Comparing methods with experiment: lattice constant a

rhombohedral LaAlO3 (R-3c)
- calculated, PBE0: 5.36 Å
- calculated, r2SCAN meta-GGA: 5.364 Å
- calculated, HSEsol: 5.321 Å
- calculated, DFT-LDA: 5.309 Å
- calculated, DFT (PBEsol): 5.353 Å
- expt.: 3.78 Å (perovskite)
- expt.: 3.791 Å (perovskite, 298 K, pseudocubic)

BaAgP (P63/mmc)
- calculated, r2SCAN meta-GGA: 4.497 Å
- calculated, DFT (PBEsol): 4.428 Å
- calculated, HSE06 hybrid DFT: 4.505 Å
- expt.: 4.496 Å (diffraction)

GdCuGa3 (I4mm)
- calculated, DFT (PBEsol): 4.099 Å
- expt.: 4.119 Å (293 K, diffraction)

LaRh2B2C (I4/mmm)
- calculated, DFT (PBE): 3.896 Å
- calculated, r2SCAN meta-GGA: 3.884 Å
- calculated, DFT (PBEsol): 3.851 Å
- expt.: 3.896 Å (polycrystal, powder X-ray diffraction)

CrSe2 (P-3m1)
- calculated, rVV10: 3.555 Å
- calculated, rev-vdW-DF2: 3.486 Å
- calculated, r2SCAN+rVV10: 3.517 Å
- expt.: 3.399 Å (octahedral coordination)

NpAs (Fm-3m)
- calculated, DFT (PBEsol): 5.719 Å
- expt.: 5.837 Å (NaCl type)
- expt.: 5.835 Å (NaCl type)
- expt.: 5.839 Å (NaCl type)
- expt.: 5.838 Å (NaCl type)

V4Al23 (P63/mmc)
- calculated, r2SCAN meta-GGA: 7.623 Å
- expt.: 7.693 Å (V4Al23 type)

Sc5Pb3 (P63/mcm)
- calculated, r2SCAN meta-GGA: 8.517 Å
- calculated, DFT-LDA: 8.353 Å
- calculated, HSE06 hybrid DFT: 8.492 Å
- calculated, DFT (PBEsol): 8.446 Å
- calculated, PBE0: 8.487 Å
- expt.: 8.467 Å (diffraction)